Calculated properties

We ran BEEF-vdW on NaCl-type sodium hydride and found that its lattice parameter a is 4.848 Å. In experiments on NaH (Fm-3m), a = 4.879 Å (fcc). When 1T-TiSe2 (P-3m1) is calculated with optB86b-vdW, the lattice parameter a is 3.516 Å and the lattice constant c is 6.011 Å. Experiment gives it a = 3.541, c = 5.986 Å (CdI2 type). When calcium metagermanate perovskite (#62) is calculated with hybrid DFT (HSE06), the lattice parameter a is 5.282 Å, the cell parameter along the b axis is 7.441 Å and the lattice constant c is 5.256 Å. In the lab, CaGeO3 (Pnma) shows a = 5.269, b = 7.445, c = 5.261 Å (diffraction, on the paper's own axes). We ran LAK on chalcopyrite AgGaSe2 (I-42d) and found that its lattice parameter a is 6.165 Å and its lattice constant c is 11.113 Å. In the lab, it shows a = 5.985, c = 10.9 Å (chalcopyrite, 298 K). When NdScO3 (Pnma) is calculated with BLYP, the lattice parameter a is 5.892 Å, the cell parameter along the b axis is 8.165 Å and the lattice constant c is 5.657 Å. In the lab, it shows a = 5.777, b = 8.007, c = 5.581 Å (diffraction, on the paper's own axes). When rock-salt BaS (Fm-3m) is calculated with B3LYP, the lattice parameter a is 6.499 Å. Measurements on it find a = 6.387 Å (rocksalt, literature experiment). We ran vdW-DF2 on Pd2HfGa (Fm-3m) and found that its lattice parameter a is 6.603 Å. We ran SCAN on alpha-strontium metasilicate and found that its lattice parameter a is 12.289 Å, its cell parameter along the b axis is 7.123 Å, its lattice constant c is 10.856 Å and its lattice angle β is 111.57 °. Experiment gives it a = 12.305, b = 7.129, c = 10.861 Å (single crystal, single-crystal diffraction, on the paper's own axes). When hexagonal chromium gallium carbide (#194) is calculated with OFR2, the lattice parameter a is 2.847 Å and the lattice constant c is 12.352 Å. In the lab, it shows a = 2.885, c = 12.606 Å (295 K, powder XRD). When manganosite (manganous oxide) is calculated with r2SCAN+U, the lattice parameter a is 4.442 Å. Experiment gives it a = 4.445 Å (rock-salt, listed as Mn1-xO). We ran r2SCANh on B2 AgMg and found that its lattice parameter a is 3.304 Å. Experimentally, it has a = 3.302 Å (diffraction). We ran BEEF-vdW on α-tetraphosphorus trisulfide and found that its lattice parameter a is 11.376 Å, its cell parameter along the b axis is 10.341 Å and its lattice constant c is 14.411 Å. As measured, it has a = 10.456, b = 9.548, c = 13.625 Å (diffraction, on the paper's own axes). When orthorhombic GaS9SbTb4 (#41) is calculated with DFT-PBEsol, the lattice parameter a is 13.385 Å, the cell parameter along the b axis is 13.648 Å and the lattice constant c is 13.955 Å. When GaS9SbTb4 (Aea2) is measured, a = 13.53, b = 13.85, c = 14.05 Å (293 K, diffraction, on the paper's own axes). When cubic lanthanum sesquioxide (#206) is calculated with revTPSS, the lattice parameter a is 11.367 Å. Experimentally, it has a = 11.327 Å (cubic). When orthorhombic antimony sulfide bromide (#62) is calculated with vdW-DF-cx, the lattice parameter a is 8.161 Å, the cell parameter along the b axis is 3.924 Å and the lattice constant c is 9.746 Å. When SbSBr (Pnma) is measured, a = 8.2, b = 3.95, c = 9.7 Å (diffraction, on the paper's own axes). We ran PBE0 on NaYbP2S6 (P-1) and found that its lattice parameter a is 6.939 Å, its cell parameter along the b axis is 7.105 Å, its lattice constant c is 9.174 Å, its unit cell angle ∠(b, c) is 86.69 °, its lattice angle β is 88.04 ° and its unit-cell parameter γ is 88.06 °. We ran DFT (r2SCAN) on α-potassium acid fluoride and found that its lattice parameter a is 5.623 Å and its lattice constant c is 6.746 Å. Measurements on it find a = 5.68, c = 6.82 Å (F5_2 type). We ran optB86b-vdW on calcium magnesium disilicate diopside and found that its lattice parameter a is 9.793 Å, its cell parameter along the b axis is 8.911 Å, its lattice constant c is 5.274 Å and its lattice angle β is 105.74 °. In experiments on CaMgSi2O6 (C2/c), a = 9.747, b = 8.932, c = 5.249 Å (powder XRD, on the paper's own axes). When monoclinic BrInSb2Se4 (#12) is calculated with r2SCANh, the lattice parameter a is 21.317 Å, the cell parameter along the b axis is 4.009 Å, the lattice constant c is 12.347 Å and the lattice angle β is 119.45 °. In the lab, it shows a = 20.772, b = 4.002, c = 11.939 Å (293 K, X-ray diffraction, on the paper's own axes). We ran SCAN on L21 GeMnRu2 and found that its lattice parameter a is 5.942 Å. As measured, it has a = 5.985 Å (L21, 298 K). When dolomite calcium magnesium dicarbonate is calculated with hybrid DFT (HSE06), the lattice parameter a is 4.807 Å and the lattice constant c is 16.096 Å. Measurements on CaMg(CO3)2 (R-3) find a = 4.808, c = 16.01 Å (dolomite, hexagonal axes). When thiospinel iron thiochromite is calculated with MS2, the lattice parameter a is 9.980 Å. In experiments on it, a = 9.989 Å (180 K, high-resolution synchrotron powder diffraction). When CdI2-type hafnium(IV) telluride is calculated with OFR2, the lattice parameter a is 3.947 Å and the lattice constant c is 6.769 Å. In the lab, it shows a = 3.951, c = 6.659 Å (CdI2 type). When B2 YAu (Pm-3m) is calculated with hybrid DFT (HSE06), the lattice parameter a is 3.592 Å. In the lab, it shows a = 3.559 Å (CsCl type, 298 K).